Simulation summary

CsCl-type FeCo
functional: r²SCAN
ΔEf: -0.22 eV/atom

orthorhombic Ti5Si4 in Pnma, No. 62
functional: r²SCAN
ΔEf: -0.81 eV/atom
measured: Ti5Si4 (P41212): formation enthalpy -707 kJ/mol (direct reaction calorimetry)

cubic Ta3Al2C in P4_132, No. 213
functional: r²SCAN
ΔEf: -0.53 eV/atom

orthorhombic Sr3In2Ge in Cmcm, No. 63
functional: r²SCAN
ΔEf: -0.62 eV/atom

rock-salt TiC in Fm-3m
functional: r²SCAN
ΔEf: -0.98 eV/atom
measured: formation enthalpy -43.9 kcal/mol (B1, 298 K)

triclinic Mn4Al11
functional: r²SCAN
ΔEf: -0.22 eV/atom
measured: formation enthalpy -318.1 kJ/mol

EuTiO3 in Pm-3m
functional: r²SCAN
ΔEf: -3.45 eV/atom

hexagonal Zr2Fe3Ga in P6_3/mmc, No. 194
functional: r²SCAN
ΔEf: -0.33 eV/atom

δ-MoN in P63mc
functional: r²SCAN
ΔEf: -0.51 eV/atom
measured: MoN (phase not stated): formation enthalpy -70 kJ/mol

orthorhombic CoNi2 in Cmcm, No. 63
functional: r²SCAN
ΔEf: 0.00 eV/atom

Ca3Hg in Pnma
functional: r²SCAN
ΔEf: -0.35 eV/atom
measured: formation enthalpy -118 kJ/mol, or -0.307 eV/atom (298 K, Knudsen effusion mass spectrometry)

hexagonal Ni2P (dinickel phosphide) in P-62m, No. 189
functional: r²SCAN
ΔEf: -0.49 eV/atom
measured: formation enthalpy -44 kcal/mol (298 K)